Calculated properties

tetragonal CaMnAsBi (I4/mmm) by PET-OMat-S (machine-learned potential) (remark: without LO-TO splitting) => highest Γ-point phonon frequency 210 cm-1
WZ InAs, -0.5% (0001) biaxial strain by DFT (PBEsol) (remark: without LO-TO splitting) => highest Γ-point phonon frequency 215 cm-1; vs measured: InAs (P63mc): highest zone-centre phonon = 217.2 cm⁻¹ (nanostructure, 78 K, Raman scattering)
orthorhombic PdIn3 (Immm) by DFT (PBEsol) (remark: without LO-TO splitting) => highest Γ-point phonon frequency 198 cm-1
rhombohedral Mg2TiGeO6 (R3) by MACE-MPA-0 (machine-learned potential) (remark: without LO-TO splitting) => highest Γ-point phonon frequency 684 cm-1
trigonal Zn3S2Te (P3m1) by PET-OMAD-S (machine-learned potential) (remark: without LO-TO splitting) => highest Γ-point phonon frequency 330 cm-1
orthorhombic TiSiO4 (Cmmm), +0.5% (001) biaxial strain by DFT (PBE) (remark: without LO-TO splitting) => highest Γ-point phonon frequency 818 cm-1
Cu3Al (P4/mmm), -1.5% uniaxial strain along [001] by PET-OMat-S (machine-learned potential) (remark: without LO-TO splitting) => highest Γ-point phonon frequency 284 cm-1
rhombohedral Zn3InScO6 (R3m) by MACE-MPA-0+D3(BJ) (machine-learned potential) (remark: without LO-TO splitting) => highest Γ-point phonon frequency 707 cm-1
hexagonal CoPd (P-6m2), uniaxial strain ∥ [0001]: +0.75% by EAM (force field) (remark: without LO-TO splitting) => highest Γ-point phonon frequency 256 cm-1
hexagonal H4AsF (P63mc) by DFT (PBE) (remark: without LO-TO splitting) => highest Γ-point phonon frequency 3277 cm-1
Li4GeCS6 (Cm) by PET-MAD-S 1.6 (machine-learned potential) (remark: without LO-TO splitting) => highest Γ-point phonon frequency 975 cm-1
rutile HfO2, external pressure of 3 GPa by DFT (PBE) (remark: without LO-TO splitting) => highest Γ-point phonon frequency 794 cm-1; vs measured: HfO2 (P21/c) at ambient pressure: highest zone-centre phonon = 773 cm⁻¹ (Raman scattering)
ZnTiCS (R3m) by DFT (PBE) (remark: without LO-TO splitting) => highest Γ-point phonon frequency 801 cm-1
tetragonal NbWO5 (I4mm) by PET-OMAD-S (machine-learned potential) (remark: without LO-TO splitting) => highest Γ-point phonon frequency 965 cm-1
rock-salt YS (Fm-3m) by DFT (PBEsol) (remark: without LO-TO splitting) => highest Γ-point phonon frequency 300 cm-1
wurtzite InN (P63mc), -0.75% biaxial strain in the (10-10) plane by GFN1-xTB (tight binding) (remark: without LO-TO splitting) => highest Γ-point phonon frequency 436 cm-1; vs measured: InN (F-43m): highest zone-centre phonon = 457 cm⁻¹ (film, Raman scattering)
CdF2, isolated sheet, +0.8% uniaxial strain along the shortest lattice vector by RPBE (remark: without LO-TO splitting) => highest Γ-point phonon frequency 315 cm-1
hexagonal CsMgCl3, -4.5% biaxial strain in (0001), no Poisson relaxation by DFT (LDA) (remark: without LO-TO splitting) => highest Γ-point phonon frequency 441 cm-1
monoclinic CoPt2NiAl4 (Pm) by SevenNet-0 (machine-learned potential) (remark: without LO-TO splitting) => highest Γ-point phonon frequency 339 cm-1
cubic In3BP4 (P-43m) by PET-OMat-S (machine-learned potential) (remark: without LO-TO splitting) => highest Γ-point phonon frequency 536 cm-1
monoclinic In4B2As3Sb3 (C2) by MACE-MPA-0 (machine-learned potential) (remark: without LO-TO splitting) => highest Γ-point phonon frequency 396 cm-1
MnNi2Si (Fm-3m) by DFT (PBEsol) (remark: without LO-TO splitting) => highest Γ-point phonon frequency 291 cm-1
Si2CO6 (C2) by DFT (LDA) (remark: without LO-TO splitting) => highest Γ-point phonon frequency 1182 cm-1
Sc3In2GaN6 (P3m1) by PET-OMAD-S (machine-learned potential) (remark: without LO-TO splitting) => highest Γ-point phonon frequency 639 cm-1